DFT results

DFT-HSE06 run on monoclinic CdZn3S2Se2 (010) surface (#8), film thickness 9.9 Å finished: theoretical direct gap E_g,dir = 2.849 eV
DFT (LDA) run on monoclinic InGaAl2O6 (indium gallium aluminum oxide) (#15), (100) surface plane, film thickness 8.0 Å finished: theoretical direct gap E_g,dir = 2.102 eV
DFT-HSE06 run on rhombohedral CdGa4Sb4S (11-20) surface (#160), film thickness 8.6 Å finished: theoretical direct gap E_g,dir = 1.709 eV
DFT (LDA) run on cubic CaTiF6 (calcium titanium fluoride) (#225), (110) surface plane, film thickness 11.6 Å finished: theoretical direct gap E_g,dir = 3.849 eV
DFT-HSE06 run on rhombohedral ordered In0.2Ga0.8P (11-20) surface (#160), film thickness 5.9 Å finished: theoretical direct gap E_g,dir = 1.327 eV
DFT-HSE06 run on trigonal YCuSe2 (yttrium copper selenide) (#156), (11-20) surface plane, film thickness 4.0 Å finished: theoretical direct gap E_g,dir = 2.948 eV
DFT-HSE06 run on beta-OsP4 (P-1), (001) surface, 11.7 Å film finished: theoretical direct gap E_g,dir = 1.056 eV; vs experimental value: bulk OsP4 (h, triclinic, P-1): band gap 0.6 eV (powder, 450 to 500 K, thermal gap, twice the resistivity activation energy, resistivity vs temperature)
DFT-r2SCAN run on tetragonal CsPbCl2Br (#127) finished: theoretical direct gap E_g,dir = 2.370 eV; vs experimental value: CsPbCl2Br (alloy, Pnma): band gap 2.88 eV
HISS run on hexagonal In2AlAs3 (indium aluminum arsenide) (#186) finished: theoretical direct gap E_g,dir = 1.347 eV
DFT-HSE06 run on Al6PAs5 (Cm) finished: theoretical direct gap E_g,dir = 2.380 eV
HSEsol run on trigonal BaCa2Br6 (barium calcium bromide) (#162), (11-20) surface plane, film thickness 3.7 Å finished: theoretical direct gap E_g,dir = 5.294 eV
DFT-HSE06 run on monoclinic CsAuSe2S (#15) finished: theoretical direct gap E_g,dir = 2.584 eV
rVV10 run on stannite Cu2CdSiTe4 (100) surface, film thickness 15.2 Å finished: theoretical direct gap E_g,dir = 0.712 eV
r2SCAN+D3(BJ) run on monoclinic RhTeBr (#12), 2D form, number of layers: 2 finished: theoretical direct gap E_g,dir = 1.072 eV
DFT-r2SCAN run on trigonal Mg2Cd2S3Te (11-20) surface (#156), film thickness 10.5 Å finished: theoretical direct gap E_g,dir = 1.938 eV
DFT-PBEsol run on monoclinic LiBaGaP2 (lithium barium gallium phosphide) (#12) finished: theoretical direct gap E_g,dir = 0.639 eV
DFT-HSE06 run on trigonal MgZn3SSe3 (11-20) surface (#156), film thickness 9.9 Å finished: theoretical direct gap E_g,dir = 3.253 eV
DFT-r2SCAN run on orthorhombic GeSi5 (010) surface (#31), 11.6 Å film with H-terminated surfaces finished: theoretical direct gap E_g,dir = 1.161 eV
DFT-r2SCAN run on monoclinic TiGeN2O (#9) finished: theoretical direct gap E_g,dir = 3.074 eV
PBEsol+D3(BJ) run on orthorhombic Rb2GeClBr3 (100) surface (#71), film thickness 12.9 Å finished: theoretical direct gap E_g,dir = 1.471 eV
HSE12s run on rhombohedral BaSrNCl (11-20) surface (#160), film thickness 3.9 Å finished: theoretical direct gap E_g,dir = 1.716 eV
DFT-PBEsol run on MgBe2Zn2S5 (R3m), (11-20) surface, 3.7 Å film finished: theoretical direct gap E_g,dir = 3.306 eV
DFT-r2SCAN run on orthorhombic Cu2HgGeS2Te2 (110) surface (#42), film thickness 11.6 Å finished: theoretical direct gap E_g,dir = 0.831 eV
DFT-PBEsol run on tetragonal KBH4 finished: theoretical direct gap E_g,dir = 5.823 eV
rMS-RPBEl run on monoclinic Ag2HgGeS3Se (010) surface (#8), film thickness 4.0 Å finished: theoretical direct gap E_g,dir = 2.172 eV
DFT-HSE06 run on tetragonal ordered Mg0.2Hg0.8Se (100) surface (#119), film thickness 8.7 Å finished: theoretical direct gap E_g,dir = 1.520 eV
DFT-HSE06 run on rhombohedral KHS (11-20) surface (#160), film thickness 7.4 Å finished: theoretical direct gap E_g,dir = 3.953 eV
HISS run on trigonal CsAgTeCl6 (#149) finished: theoretical direct gap E_g,dir = 4.161 eV
r2SCAN-L run on orthorhombic CsBeF3 (cesium beryllium fluoride) (#19), (001) surface plane, film thickness 12.9 Å finished: theoretical direct gap E_g,dir = 6.764 eV
DFT-r2SCAN run on tetragonal CsBr2 (cesium bromide) (#139), (110) surface plane, film thickness 10.3 Å finished: theoretical direct gap E_g,dir = 2.217 eV
rev-vdW-DF2 run on rhombohedral Cd3Zn2SeTe4 (#160) finished: theoretical direct gap E_g,dir = 0.415 eV
DFT-HSE06 run on tetragonal ordered Ge0.25Si0.75 (110) surface (#122), 7.8 Å film with H-terminated surfaces finished: theoretical direct gap E_g,dir = 1.819 eV